Task: estimate the GGA-PBEsol result for cubic Tl2O3.
Answer: volume 14.9 Å³ per atom
In experiments on it, the volume is 14.65 Å³/atom (diffraction).

Task: estimate the GGA-PBE result for orthorhombic ScGdO3.
Answer: volume 12.8 Å³ per atom
Measurements on it find a volume of 12.47 Å³/atom (diffraction).

Task: estimate the LAK result for Cs3As in P63cm.
Answer: volume 49.0 Å³ per atom
Measurements on it find a volume of 46.77 Å³/atom (293 K, diffraction).

Q: What does r2SCAN+rVV10 give for PdK2Se10 in Pbam, No. 55?
A: The volume is 29.0 Å³ per atom.

Task: estimate the revPBE+D3 result for Fe7C3 in Pnma, No. 62.
Answer: volume 8.8 Å³ per atom
Measurements on it find a volume of 9.31 Å³/atom (diffraction).

Q: What does AM05 give for rock-salt CsH in Fm-3m?
A: The volume is 32.8 Å³ per atom.
As measured, it has a volume of 32.40 Å³/atom (diffraction).

Task: estimate the HSE result for WEuO4 in I41/a, No. 88.
Answer: volume 14.8 Å³ per atom

Q: What does DFT-LDA give for C14 Mn2Nb?
A: The volume is 12.4 Å³ per atom.

Q: What does LAK give for auricupride (AuCu3)?
A: The volume is 13.9 Å³ per atom.
Measurements on it find a volume of 13.08 Å³/atom (diffraction).

Task: estimate the revTPSS result for monoclinic VLaO4.
Answer: volume 13.9 Å³ per atom
When it is measured, the volume is 13.90 Å³/atom (293 K, diffraction).

Task: estimate the DFT-LDA result for rhombohedral BiI3.
Answer: volume 39.7 Å³ per atom
In the lab, it shows a volume of 42.23 Å³/atom (diffraction).

Task: estimate the GGA-PBEsol result for B2 AlRh in Pm-3m, No. 221.
Answer: volume 13.1 Å³ per atom

Q: What does BLYP give for NaH3Se2O6 in P21/c?
A: The volume is 13.9 Å³ per atom.

Task: estimate the HSE06+D3 result for Ba4Ge3S9Cl2 in P63, No. 173.
Answer: volume 26.9 Å³ per atom
As measured, it has a volume of 27.96 Å³/atom (293 K, diffraction).

Q: What does RPBE give for WAl6Ca4O16 in I-43m, No. 217?
A: The volume is 16.1 Å³ per atom.
Experimentally, it has a volume of 14.85 Å³/atom (diffraction).

Q: What does optB86b-vdW give for Ag2MoO4 in Fd-3m?
A: The volume is 14.4 Å³ per atom.
When Ag2MoO4 (Fd-3m) is measured, the volume is 14.45 Å³/atom (298 K, diffraction).

Task: estimate the rev-vdW-DF2 result for SrMgF4 in P21.
Answer: volume 13.4 Å³ per atom
Experimentally, it has a volume of 13.20 Å³/atom (150 K, diffraction).

Task: estimate the r2SCAN+rVV10 result for Ni2TiSn in Fm-3m.
Answer: volume 13.8 Å³ per atom
As measured, Ni2TiSn (Fm-3m) has a volume of 14.11 Å³/atom (diffraction).

Q: What does revPBE give for Ag2CrO4 in Pnma (remark: it relaxed far from the starting structure)?
A: The volume is 23.9 Å³ per atom.
In experiments on it, the volume is 13.99 Å³/atom (diffraction).

Task: estimate the HSE06+D3 result for Sn3Ce in Pm-3m, No. 221.
Answer: volume 25.1 Å³ per atom
As measured, Sn3Ce (Pm-3m) has a volume of 26.14 Å³/atom (diffraction).

Q: What does PET-OMATPES (a learned potential that was trained on r2SCAN), at its own relaxed structure and not DFT's give for orthorhombic Cr3C2?
A: The volume is 8.6 Å³ per atom.
In the lab, Cr3C2 (Pnma) shows a volume of 9.02 Å³/atom (diffraction).

Task: estimate the HSE result for Fe2LuO4 in R-3m, No. 166.
Answer: volume 12.1 Å³ per atom
In the lab, it shows a volume of 12.34 Å³/atom (diffraction).

Task: estimate the HSEsol result for AlNb2C MAX phase in P63/mmc, No. 194.
Answer: volume 14.2 Å³ per atom

Task: estimate the HSE06+D3 result for high-temperature monoclinic MoBi2O6 (remark: D3 may have made this false).
Answer: volume 14.7 Å³ per atom
Measurements on MoBi2O6 (Pca21) find a volume of 13.59 Å³/atom (diffraction).

Task: estimate the BLYP result for chalcopyrite MgSiP2 in I-42d, No. 122.
Answer: volume 21.9 Å³ per atom
When it is measured, the volume is 20.65 Å³/atom (diffraction).

Task: estimate the AM05 result for A15 GaCr3.
Answer: volume 11.6 Å³ per atom
Measurements on GaCr3 (Pm-3n) find a volume of 12.58 Å³/atom (diffraction).

Task: estimate the B3LYP result for CsSCN in Pnma (remark: it relaxed far from the starting structure).
Answer: volume 34.0 Å³ per atom
Experiment gives it a volume of 26.31 Å³/atom (diffraction).

Task: estimate the RPBE result for distorted rutile MoO2.
Answer: volume 11.4 Å³ per atom
As measured, it has a volume of 10.96 Å³/atom (diffraction).

Task: estimate the vdW-DF3-opt2 result for L21 MnRh2Ge.
Answer: volume 13.6 Å³ per atom

Q: What does BLYP give for Ba3ThSe7 in Imm2?
A: The volume is 34.5 Å³ per atom.

Task: estimate the r²SCAN result for pyrite-type SiP2 in Pa-3, No. 205.
Answer: volume 15.6 Å³ per atom
As measured, SiP2 (Pa-3) has a volume of 15.36 Å³/atom (diffraction).

Q: What does BEEF-vdW give for PtCe in Cmcm, No. 63?
A: The volume is 24.3 Å³ per atom.
Experimentally, it has a volume of 23.78 Å³/atom (diffraction).